Calculations on RbInTe2 (I4/mcm) with r2SCAN+rVV10 yield a calculated least direct gap of 1.69 eV and a calculated band gap with spin-orbit coupling of 1.19 eV.
With r²SCAN, we obtain for Ba5Ru2O10 (C2221) a calculated least direct gap of 1.44 eV.
Calculations on Na2UBr6 (P-3m1) with r2SCAN+U yield a calculated least direct gap of 1.74 eV and a calculated band gap with spin-orbit coupling of 1.41 eV.
Calculations on Ba3NbF10 (Cmcm) with r²SCAN yield a calculated least direct gap of 1.99 eV.
Calculations on RbLuO2 (R-3m) with r²SCAN yield a calculated least direct gap of 4.08 eV.
Calculations on Ba2Cu2ThS5 (C2/m) with r²SCAN yield a calculated least direct gap of 1.24 eV and a calculated band gap with spin-orbit coupling of 1.09 eV. Measurements on it find a band gap of 1.86 eV (single crystal, single-crystal optical measurement).
Calculations on PbZrO3 (lead zirconium oxide) (Pba2) with r²SCAN yield a calculated least direct gap of 3.51 eV and a calculated band gap with spin-orbit coupling of 3.22 eV.
Calculations on LiInRh4O8 (F-43m) with r²SCAN yield a calculated least direct gap of 0.94 eV.